Computed values

rhombohedral Na$_2$GeTeO$_6$ (R3, #146) was studied in HSE06 hybrid DFT, where its computed E$_g$^dir equals 5.08 eV.

Within r2SCAN meta-GGA, triclinic SrVO$_4$H (P1, #1) is found to have a computed E$_g$^dir of 4.06 eV.

orthorhombic ZnTlBr$_3$ (P2$_1$2$_1$2$_1$, #19) was studied in HSE06 hybrid DFT, where its computed E$_g$^dir equals 4.77 eV.

monoclinic HfCu$_2$I$_6$ (C2, #5) was studied in HSE06 hybrid DFT, where its computed E$_g$^dir equals 2.21 eV.

orthorhombic CuBa$_2$O$_2$Br (Pmmn, #59) was studied in HSE06 hybrid DFT, where its computed E$_g$^dir equals 3.80 eV.

Experiment gives Sb2Se2S (alloy, Pnma) a band gap of 1.25 eV (nanostructure, optical absorption). Within HSE06 hybrid DFT, rhombohedral Sb$_2$Se$_2$S (R-3m, #166) is found to have a computed E$_g$^dir of 0.31 eV.

monoclinic titanium(IV) oxybromide (C2, #5) was studied in r²SCAN+rVV10, where its computed E$_g$^dir equals 1.67 eV.

delafossite ScAgO$_2$ was studied in HSE06 hybrid DFT, where its computed E$_g$^dir equals 4.16 eV.

rhombohedral PaAcO$_4$ (R-3m, #166) was studied in r2SCAN meta-GGA, where its computed E$_g$^dir equals 3.77 eV.

Within HSE06 hybrid DFT, monoclinic Hf$_2$Br$_6$Cl (C2/m, #12) is found to have a computed E$_g$^dir of 1.28 eV.

tetragonal zirconium nitride fluoride (P4/nmm, #129) was studied in HSE06 hybrid DFT, where its computed E$_g$^dir equals 3.46 eV.

rhombohedral YGd$_3$O$_6$ (R-3, #148) was studied in r2SCAN meta-GGA, where its computed E$_g$^dir equals 4.35 eV.

Within HSE06 hybrid DFT, trigonal PbCs$_2$B$_6$O$_{12}$ (P-3, #147) is found to have a computed E$_g$^dir of 4.89 eV.

Within HSE06 hybrid DFT, trigonal HfGa$_2$ZnN$_4$ (P3m1, #156) is found to have a computed E$_g$^dir of 3.25 eV, a ρ of 7.76 g/cm^3 and an energy relative to competing phases of 12 meV per atom.

Within HSE06 hybrid DFT, orthorhombic BaInLuO4 (Pnma) is found to have a computed E$_g$^dir of 4.60 eV.

rhombohedral SnSi$_4$O$_{25}$As$_6$ (R3, #146) was studied in r2SCAN meta-GGA, where its computed E$_g$^dir equals 4.16 eV.